SrPd5Bi2 (Immm), (001) surface, 5.7 Å film | HSE06 | theoretical energy gap 0.0 eV
HfAgZn (I4mm, No. 107), (1 1 0) facet, 10.8 Å thick | PBEsol | theoretical energy gap 0.0 eV
Mg8Ag6Sn, (10-11) film, about 13 Å thick (on the ordered crystal's own axes), with Zn for the outermost Ag | HSE12s | theoretical energy gap 0.0 eV
fergusonite LaNbO<sub>4</sub> (C2/c, No. 15), (1 1 0) facet, 14.6 Å thick | HSE06 | theoretical energy gap 5.3 eV [observed: bulk LaNbO4 (monoclinic fergusonite, C2/c): band gap 4.35 eV (powder, UV-vis diffuse reflectance)]
Ti<sub>2</sub>FeRuAl<sub>4</sub> (P-4m2, No. 115) | HSE06 | theoretical energy gap 0.6 eV
Y<sub>4</sub>PdAg<sub>2</sub>Ga (R-3m, No. 166) | HSE06 | theoretical energy gap 0.0 eV
Sc<sub>3</sub>CuZn<sub>3</sub>Si<sub>2</sub> (P-62m, No. 189), (10-10) facet, 11.1 Å thick | HSE06 | theoretical energy gap 0.0 eV
BaMg2As2 (I4/mmm) | LAK | theoretical energy gap 1.1 eV
Y<sub>4</sub>ScAg<sub>5</sub> (P4/mmm, No. 123), (1 0 1) facet, 10.3 Å thick | HSEsol | theoretical energy gap 0.0 eV
LaAlGe<sub>2</sub> (Cmcm, No. 63), (0 0 1) facet, 11.8 Å thick | PBEsol | theoretical energy gap 0.0 eV
CaRh<sub>2</sub>Ge<sub>2</sub> (I4/mmm, No. 139), (1 0 0) facet, 6.2 Å thick | LDA | theoretical energy gap 0.0 eV
La2ScZn (P4mm) | r2SCAN+SOC | theoretical energy gap 0.0 eV
MgHfAs<sub>2</sub> (R3m, No. 160) | PBEsol | theoretical energy gap 0.0 eV
CaMgO<sub>6</sub> (C2, No. 5) | PBEsol+D3(BJ) | theoretical energy gap 2.7 eV
RhPt<sub>2</sub> (I4<sub>1</sub>/amd, No. 141) | HSE06 | theoretical energy gap 0.0 eV
Mg<sub>4</sub>SnSe<sub>3</sub>Te<sub>2</sub> (Cm, No. 8) | HSE06 | theoretical energy gap 0.8 eV
BaCu<sub>4</sub>P<sub>2</sub> (R-3m, No. 166), (10-11) facet, 6.9 Å thick | HSE06 | theoretical energy gap 0.0 eV
Li<sub>2</sub>HfBr<sub>6</sub> (P-31m, No. 162), two-dimensional crystal, 1 monolayer | HSEsol | theoretical energy gap 4.5 eV
Nb<sub>5</sub>Al<sub>3</sub> (I4/mcm, No. 140), (1 0 1) facet, 11.3 Å thick | r2SCAN+D3(BJ)-ATM | theoretical energy gap 0.0 eV
Ca<sub>6</sub>NiAs<sub>2</sub> (P-62m, No. 189) | HSE06 | theoretical energy gap 0.0 eV
CoAg<sub>3</sub>Zn<sub>4</sub> (P4/mmm, No. 123), (1 1 0) facet, 4.0 Å thick | PBEsol | theoretical energy gap 0.0 eV
Sc<sub>2</sub>BiO (P4/nmm, No. 129) | HSE06 | theoretical energy gap 0.0 eV
Co<sub>2</sub>Cu<sub>4</sub>Al (Cm, No. 8) | PBEsol+DMFT | theoretical energy gap 0.0 eV
La<sub>4</sub>Zn<sub>3</sub>Ga (R-3m, No. 166), (11-20) facet, 10.4 Å thick | HISS | theoretical energy gap 0.0 eV